First-principles data

Task: estimate the r2SCAN+U result for CoS2O7 (#5).
Answer: average volume per atom 13.2 A^3/atom

Q: What does DFT-r2SCAN give for RbNbOCl4 (P4)?
A: The average volume per atom is 27.7 A^3/atom.

Q: What does rev-vdW-DF2 give for Pd3S4Cl2 (#2)?
A: The average volume per atom is 20.4 A^3/atom.

Q: What does DFT-r2SCAN give for Au3Sr8Ba4 (#164)?
A: The average volume per atom is 50.4 A^3/atom.

Q: What does DFT-r2SCAN give for Cr2La4Ca3N8 (#12)?
A: The average volume per atom is 15.9 A^3/atom.

Task: estimate the r2SCAN+U result for PdFeLiF6 (#113).
Answer: average volume per atom 12.0 A^3/atom

Q: What does r2SCAN+rVV10 give for L21 SnMnPd2?
A: The average volume per atom is 16.1 A^3/atom.
Experimentally, it has a volume of 16.25 Å³/atom (diffraction).

Task: estimate the DFT-r2SCAN result for SnLa3Se3 (#5).
Answer: average volume per atom 28.5 A^3/atom

Q: What does r2SCAN+U give for Fe3O5 (#63)?
A: The average volume per atom is 11.3 A^3/atom.

Task: estimate the r2SCAN+rVV10 result for Be9B2C4 (#160).
Answer: average volume per atom 6.7 A^3/atom

Q: What does DFT-r2SCAN give for NiAs-type NiTe?
A: The average volume per atom is 18.5 A^3/atom.
In experiments on it, the volume is 18.15 Å³/atom (diffraction).

Q: What does DFT-r2SCAN give for MnBeF4 (#88)?
A: The average volume per atom is 9.8 A^3/atom.

Q: What does DFT-r2SCAN give for UO2 (Pnma)?
A: The average volume per atom is 12.9 A^3/atom.
Experiment gives UO2 (Fm-3m) a volume of 13.63 Å³/atom (diffraction).

Task: estimate the r2SCAN+U result for AlCrO4H2 (#6).
Answer: average volume per atom 7.4 A^3/atom

Q: What does r2SCAN+U give for bixbyite-type Ni2O3?
A: The average volume per atom is 9.4 A^3/atom.

Task: estimate the PBE0 result for BiRbCs2F6 (#225).
Answer: average volume per atom 24.2 A^3/atom
In experiments on BiRbCs2F6 (Fm-3m), the volume is 22.96 Å³/atom (diffraction).

Q: What does r2SCAN+rVV10 give for GaHgBS4 (#82)?
A: The average volume per atom is 19.2 A^3/atom.

Task: estimate the DFT-r2SCAN result for In2Pd8Se (#123).
Answer: average volume per atom 16.3 A^3/atom

Q: What does DFT-PBE give for AuPtPd (#99)?
A: The average volume per atom is 16.2 A^3/atom.

Task: estimate the r2SCAN+D4 result for NbTeBr2Cl (P2/c).
Answer: average volume per atom 29.5 A^3/atom

Task: estimate the DFT-r2SCAN result for Os2GaO6 (#14).
Answer: average volume per atom 10.5 A^3/atom

Task: estimate the DFT-r2SCAN result for NbK3H6 (#14).
Answer: average volume per atom 17.4 A^3/atom

Task: estimate the DFT-r2SCAN result for AuCsS (#63) (non-spin-polarized).
Answer: average volume per atom 34.0 A^3/atom

Task: estimate the DFT-r2SCAN result for HgCdB4O8 (P-4).
Answer: average volume per atom 9.4 A^3/atom

Q: What does DFT-r2SCAN give for NiAs-type IrSb?
A: The average volume per atom is 19.5 A^3/atom.

Q: What does rev-vdW-DF2 give for YOBr (#129)?
A: The average volume per atom is 20.5 A^3/atom.

Q: What does DFT-r2SCAN give for Zn2RhSc (#225)?
A: The average volume per atom is 15.1 A^3/atom.

Task: estimate the DFT-PBE result for rock-salt BiHo.
Answer: average volume per atom 31.3 A^3/atom
As measured, BiHo (Fm-3m) has a volume of 30.20 Å³/atom (diffraction).

Task: estimate the r2SCAN+rVV10 result for NaBaInAs2 (I-4m2).
Answer: average volume per atom 26.7 A^3/atom

Q: What does DFT-r2SCAN give for Lu2PtIn8 (P4/mmm) (no spin)?
A: The average volume per atom is 23.2 A^3/atom.

Task: estimate the r2SCAN+D4 result for C2N2Se3 (#62).
Answer: average volume per atom 21.2 A^3/atom
As measured, it has a volume of 21.32 Å³/atom (125 K, diffraction).

Task: estimate the DFT-r2SCAN result for ScMgLaBaTe5 (#36).
Answer: average volume per atom 33.3 A^3/atom